Computed values

- intermetallic CoCu2Al4 (110) [C2/m], 7.9 Å slab: r²SCAN near-Fermi-level density of states (DOS, window half-width ≈ 0.2 eV) 0.469 states/eV per atom
- copper tin antimonide CuSnSb2 [I-42d], (110) facet, 4.3 Å slab: HSE (remark: doubtful) near-Fermi-level density of states (DOS, window half-width ≈ 0.2 eV) 0.564 states/eV per atom
- calcium cobalt silicide CaCo2Si2 [I4/mmm], (100) facet, 7.7 Å slab: GGA-PBEsol near-Fermi-level density of states (DOS, window half-width ≈ 0.2 eV) 0.609 states/eV per atom
- intermetallic V8W [I4/mmm]: GGA-PBEsol near-Fermi-level density of states (DOS, window half-width ≈ 0.2 eV) 1.518 states/eV per atom
- Hf2MoIn [P4/mmm], (110) surface, 9.7 Å film: GGA-PBEsol near-Fermi-level density of states (DOS, window half-width ≈ 0.2 eV) 0.979 states/eV per atom
- chromium palladium arsenide CrPdAs [Pnma], (010) facet, 7.5 Å slab: HSE near-Fermi-level density of states (DOS, window half-width ≈ 0.2 eV) 0.359 states/eV per atom, spin polarization around the Fermi energy 12.18 %, largest atomic spin magnetic moment 3.763 μ_B
- Zn2InAl2 [I4/mmm], (100) surface, 9.9 Å film: HSE (remark: doubtful) near-Fermi-level density of states (DOS, window half-width ≈ 0.2 eV) 0.328 states/eV per atom
- intermetallic NiAu5, (100) film, t_film ≈ 13 Å, surface ∥ parent {100}_tet, Ag replacing the outermost Au: MGGAC near-Fermi-level density of states (DOS, window half-width ≈ 0.2 eV) 0.420 states/eV per atom
- iron lead oxide FePbO3 [R-3]: LDA near-Fermi-level density of states (DOS, window half-width ≈ 0.2 eV) 0.614 states/eV per atom, spin polarization around the Fermi energy -99.99 %, largest atomic spin magnetic moment 1.649 μ_B [lab value: FePbO3 (charge-ordered orthorhombic perovskite superstructure, Cmcm): ordered moment 3.8 μB (for Fe, 2 K, neutron powder diffraction)]
- intermetallic TiTaPtAl3 (010) [Amm2], 11.6 Å slab: HSE near-Fermi-level density of states (DOS, window half-width ≈ 0.2 eV) 0.388 states/eV per atom
- intermetallic IrAl3 (110) [Pnma], 7.8 Å slab: GGA-PBEsol near-Fermi-level density of states (DOS, window half-width ≈ 0.2 eV) 0.356 states/eV per atom
- BaPd2Ga [R-3m], (10-10) surface, 7.6 Å film: HSE (remark: doubtful) near-Fermi-level density of states (DOS, window half-width ≈ 0.2 eV) 0.513 states/eV per atom
- Sc2NiIn2Sn4 [Cmmm], (110) surface, 12.4 Å film: HSE near-Fermi-level density of states (DOS, window half-width ≈ 0.2 eV) 0.382 states/eV per atom
- PdNi2Zn3 [P4/mmm], (110) surface, 7.8 Å film: GGA-PBEsol (remark: doubtful) near-Fermi-level density of states (DOS, window half-width ≈ 0.2 eV) 0.608 states/eV per atom
- intermetallic HfAuIn (110) [I4/mmm], 7.2 Å slab: SOGGA near-Fermi-level density of states (DOS, window half-width ≈ 0.2 eV) 0.566 states/eV per atom
- intermetallic CaScCu2Ga2 (11-20) [P-3m1], 4.3 Å slab: TASK near-Fermi-level density of states (DOS, window half-width ≈ 0.2 eV) 0.322 states/eV per atom